| compound | space group | case | theory | remark | result | experiment |
|---|---|---|---|---|---|---|
| AgHF2 (silver bifluoride) | R-3m | - | GW (G0W0 from PBE) | - | calculated minimum direct band gap 4.593 eV | - |
| Pr3GaC | Pm-3m | - | SevenNet-l3i5 (machine-learned potential) | - | E_f -0.24 eV atom⁻¹ | - |
| TaAlK4Cl12 | R-3m | under biaxial strain of +1.6% in the (10-10) plane | PBEsol | - | V/N 27.0 Å3/atom | - |
| h-magnesium oxide | - | - | rigid-ion Morse (force field) | - | V/N 11.3 Å3/atom | MgO (Fm-3m): volume 9.34 Å³/atom (diffraction) |
| Ag2Mg | C2/c | - | optB88-vdW | - | V/N 18.4 Å3/atom | - |
| Sn3Sr2BaO9 | P-3m1 | - | HSE06@PBE | - | calculated band gap Eg 2.96 eV | - |
| B3 beryllium sulfide | - | - | PBEsol | - | V/N 14.1 Å3/atom | - |
| NiSBr | Pmmn | in the CrSBr lattice | LDA | - | calculated band gap Eg 0.00 eV | - |
| δ′-niobium nitride | - | - | PET-OMAD-S (machine-learned potential) | - | V/N 10.5 Å3/atom | volume 10.55 Å³/atom (diffraction) |
| TiO2 (titanium dioxide) | Fm-3m | in the ZrO2 lattice | PBE | - | calculated minimum direct band gap 1.453 eV | unstrained TiO2 (anatase, I41/amd): smallest direct gap 3.5 eV |
| ordered InAs0.25Sb0.75 | P3m1 | - | SCAN | doubtful: it includes the strain energy of another functional's geometry | E_f -0.19 eV atom⁻¹ | - |
| Al2O3 (aluminum oxide) | Fdd2 | - | HSE03 | - | calculated band gap Eg 5.88 eV | Al2O3 (α, R-3c): band gap 8.8 eV (300 K) |
| WTeO6 | P21 | - | r2SCAN | - | V/N 13.0 Å3/atom | - |
| Ti5C2N3 | R-3m | under biaxial strain of -1% in the (0001) plane | GFN1-xTB (tight binding) | - | V/N 9.4 Å3/atom | - |
| RuCo2PtSi8 | R3m | -3% biaxial strain in the (0001) plane | PBE | - | cell parameter a 3.744 Å; cell parameter along the c axis 41.44 Å; mass per unit volume 6.326 g/cm3; mean NN distance 2.333 Å; minimum distance from Co to its nearest neighbors 2.250 Å; maximum distance from Co to its first-shell neighbors 2.362 Å | - |
| CsCl-type PdMg | - | - | PBEsol | - | D(E) averaged from about 0.2 eV below to about 0.2 eV above EF 0.451 states/eV per atom; avg. Fermi velocity vF 7.835 10⁵ m/s; melting temperature Tm 1632 K | - |